DFT results

* HgP2 [P63/mmc], +1% biaxial strain in the (0001) plane: rev-vdW-DF2 calculated minimum direct band gap 0.685 eV
* tetragonal Ba3 In2 O6 [I4/mmm, #139], -2.4% (001) biaxial strain: DFT (r2SCAN) perpendicular strain ε$_⊥$ along the (001) normal 1.887 %
* tetragonal S1 Se1 Te2 Zn4 [P$\bar{4}$m2, #115]: DFT-PBEsol c$_{33}$ 80.48 GPa, c$_{44}$ 35.43 GPa, ν$_H$ 0.303, longitudinal sound speed in the polycrystalline material 4.199 km s⁻¹, S-wave velocity of the polycrystalline material 2.233 km s⁻¹, Debye temperature from elastic constants 256.6 K
* Ti4GaAlN2 [P-6m2]: PET-OMat-S (machine-learned potential) bulk elastic modulus 146 GPa
* perovskite-type SmRh$_3$B: DFT (r2SCAN) mean density of states in a window of roughly ±0.2 eV centred on E$_F$ 1.925 states/eV per atom, spin polarization P close to the Fermi level 77.17 %, maximum local spin moment 5.154 μ_B
* 36H-silicon carbide, +1% (0001) biaxial strain: DFT (r2SCAN) average volume per atom 10.5 A^3/atom; vs experiment: unstrained SiC (P3m1): volume 10.33 Å³/atom (diffraction)
* trigonal Al2 Ir1 Ni3 Pt6 [P3m1, #156]: DFT-PBEsol formation energy from the elements -0.23 eV/atom
* tetragonal Cs2 F5 K1 O1 Sn1 [I4mm, #107], [110] axis strained uniaxially by -1.6%: hybrid DFT (HSE06) average volume per atom 20.0 A^3/atom
* trigonal Re2 S4 Te2 W1 [P3m1, #156]: r2SCAN+D3(BJ) (remark: doubtful: it includes the strain energy of another functional's geometry) formation energy from the elements -0.28 eV/atom
* orthorhombic Co5 Ti6 [Immm, #71]: DFT (r2SCAN) Debye temperature from elastic constants 415.0 K
* FePd3B4 [Pmm2], spins parallel: DFT (LDA) maximum local spin moment 1.025 μ_B
* TaS$_2$ (tantalum disulfide), free-standing 2D crystal: DFT (r2SCAN) E$_{vac}$ − E$_F$ 5.09 eV
* CuAl2-type iron distannide, shear strain of +4.5% between the [100] and [001] directions: DFT-PBEsol mean density of states in a window of roughly ±0.2 eV centred on E$_F$ 0.544 states/eV per atom, spin polarization P close to the Fermi level -24.35 %, maximum local spin moment 1.563 μ_B, ΔE vs. the undeformed cell 6.522 meV/atom, shearing stress 2.518 GPa; vs experiment: unstrained FeSn2 (C16 (CuAl2 type), I4/mcm): ordered moment 1.64 μB (for Fe, 5 K)
* monoclinic Co1 Mn1 Ni2 [C2/m, #12]: PET-OMat-S (machine-learned potential) (remark: without LO-TO splitting) ω$_{max}$(Γ) 276 cm^-1
* trigonal Cu2 F6 Li1 [P321, #150]: PBEsol+D3(BJ) total magnetic moment per atom 0.16 Bohr magnetons per atom
* monoclinic C$_{38}$H$_{22}$ [P2$_1$/c, #14]: rVV10 (remark: doubtful: the cell isn't fully relaxed) m$_e$* 2.97 m_0
* wurtzite germanium carbide [P6$_3$mc, #186], -0.75% (0001) biaxial strain: LDA (VWN) calculated minimum direct band gap 3.120 eV
* tetragonal Al1 As1 P1 Sb1 [I4$_1$md, #109]: DFT-PBEsol optical reflectance for 589 nm light 69.59 %, 589 nm refractive index 4.036, imaginary part of the refractive index at 589 nm 5.265, 193 nm refractive index 0.988, imaginary part of the refractive index at 193 nm 2.622
* trigonal Mo1 S8 Sn1 Ti2 [P3m1, #156]: rVV10 average volume per atom 20.6 A^3/atom
* Fe6BGe2 [P-62m]: MACE-MPA-0 (machine-learned potential) formation energy from the elements -0.15 eV/atom
* rock-salt BaS [Fm-3m]: r2SCAN0 calculated minimum direct band gap 4.105 eV; vs experiment: smallest direct gap 3.94 eV (NaCl type, single crystal, 2 K, direct gap at X point)
* brookite titanium dioxide, -1.5% (001) biaxial strain: DFT (r2SCAN) distance from titanium to the furthest atom in its first coordination sphere 2.053 angstrom, perpendicular strain ε$_⊥$ along the (001) normal 1.500 %
* tetragonal Cu1 Pd2 Sn1 [P4/mmm, #123]: PET-OMat-S (machine-learned potential) average volume per atom 15.8 A^3/atom
* triclinic O6 Pd1 Pt1 Se2 [P$\bar{1}$, #2], [001] axis strained uniaxially by -3%: hybrid DFT (HSE06) calculated minimum direct band gap 2.782 eV
* tetragonal Ni1 Pt5 Si2 Sn1 [I$\bar{4}$m2, #119]: DFT-PBEsol average volume per atom 16.0 A^3/atom
* Cs4Ag2PAs [Amm2], +1.6% biaxial strain in the (100) plane: DFT-PBEsol harmonic mean of the directional hole effective masses 1.028 m_0, ΔE vs. the undeformed cell 1.713 meV/atom, average in-plane normal stress (+ tensile, − compressive) 0.516 GPa
* cubic N1 Se2 [Im$\bar{3}$, #204]: MACE-MPA-0+D3(BJ) (machine-learned potential) average volume per atom 26.6 A^3/atom
* CaAuAs [P-6m2], +1.2% uniaxial strain along [1-100]: DFT-PBEsol average volume per atom 22.3 A^3/atom
* tetragonal B4 Fe4 Pd1 Pt1 [P4/m, #83], antiferromagnetic order between adjacent (001) planes: WC mean density of states in a window of roughly ±0.4 eV centred on E$_F$ 0.878 states/eV per atom, maximum local spin moment 1.863 μ_B
* hexagonal Mo1 N2 Zn1 [P$\bar{6}$m2, #187]: DFT (r2SCAN) average volume per atom 10.0 A^3/atom
* cubic Co1 Ir1 Mn1 Pb1 [F$\bar{4}$3m, #216]: DFT-PBEsol c$_{12}$ 169.6 GPa, c$_{44}$ 78.53 GPa, maximum local spin moment 3.515 μ_B, ν$_H$ 0.379, longitudinal sound speed in the polycrystalline material 4.196 km s⁻¹, S-wave velocity of the polycrystalline material 1.852 km s⁻¹
* trigonal Ag2 Co7 Ru3 [P3m1, #156]: BEEF-vdW mean density of states in a window of roughly ±0.4 eV centred on E$_F$ 1.006 states/eV per atom, spin polarization P close to the Fermi level -32.96 %, maximum local spin moment 1.689 μ_B